Simulation summary

Sb2Ga2STe3Se2 in Cm by r2SCAN+D3(BJ) (remark: doubtful: the cell and its end members may not have kept one structure) → ΔH_mix relative to Sb₂Ga₂SSe₅ (Cm) and Sb₂Ga₂STe₅ (Cm) 20.38 meV/atom
Bi₂Se₃ (bismuth selenide) in Cm, monoclinic by r2SCAN+D3(BJ) → volume 29 A^3/atom; vs measured: Bi2Se3 (R-3m): volume = 28.38 Å³/atom (diffraction)
Cd₄HgS₂Se₃ in R3m, rhombohedral by r²SCAN → cell parameter a 4.275 angstrom, lattice constant c 52.38 angstrom, D_calc 5.715 g/cm³, mean nearest-neighbour distance 2.596 angstrom, smallest interatomic separation 2.549 angstrom
SrMgPtGa₂ intermetallic in Imm2, orthorhombic, (100) surface, film thickness 8.7 Å by rev-vdW-DF2 → average DOS within approximately ±0.2 eV of the Fermi level 0.667 states/eV per atom
SrLaCoH₆ (strontium lanthanum cobalt hydride) in F4̄3m, cubic, (110) surface, film thickness 10.3 Å by HSE06 (remark: doubtful) → ionization potential 3.0 eV
V₂MoS₆ (vanadium molybdenum sulfide) in C2/m, monoclinic by mBEEF → average DOS within approximately ±0.2 eV of the Fermi level 0.359 states/eV per atom
Ti₄TaC₄ (titanium tantalum carbide) in I4/m, tetragonal, neutral H interstitial defect (Hᵢ), 36-atom host supercell, chemical potentials taken from the elemental phases by r2SCAN+SOC (remark: doubtful: it includes the strain energy of another functional's geometry) → ΔEf -0.6 eV
MoNi2Si2 in P4/mbm, As substituting for Si, 1 in 12 by PET-OMat-S (machine-learned potential) → substitution energy E_sub 1.2 eV
FeCo₄ intermetallic in R3̄m, rhombohedral by PBEsol+DMFT → largest persistent d-electron local moment in the paramagnet 2.218 μB, largest equal-time local magnetic moment of any d shell 2.568 μB
Zr₃Ge₂ (zirconium germanide) in P4/mbm, tetragonal by TM → average DOS within approximately ±0.4 eV of the Fermi level 0.725 states/eV per atom
TaRu₂Fe intermetallic in Fm3̄m, cubic, (110) surface, film thickness 6.5 Å by PBEsol+DMFT → calculated bandgap energy 0.0 eV
V₈Mo₃ intermetallic in C2/m, monoclinic, (001) surface, film thickness 11.3 Å by r²SCAN → calculated bandgap energy 0.0 eV